Task: estimate the r²SCAN+rVV10 result for tetragonal ordered Sn₀.₂₅Ge₀.₇₅ in No. 115.
Answer: volume 25.5 Å³/atom

Task: estimate the r²SCAN+rVV10 result for tetragonal Th₂AsN₂ in No. 139 (at 2 GPa).
Answer: volume 20.1 Å³/atom

Task: estimate the rev-vdW-DF2 result for orthorhombic GeS in Pnma (+3.6% biaxial strain in the (100) plane).
Answer: volume 22.0 Å³/atom
In experiments on unstrained GeS (Pnma), the volume is 20.48 Å³/atom (diffraction).

Q: What does BLYP give for cubic dipalladium silicide in No. 225 (+1.5% biaxial strain in the (001) plane)?
A: The volume is 16.8 Å³/atom.
As measured, unstrained Pd2Si (P-62m) has a volume of 13.94 Å³/atom (diffraction).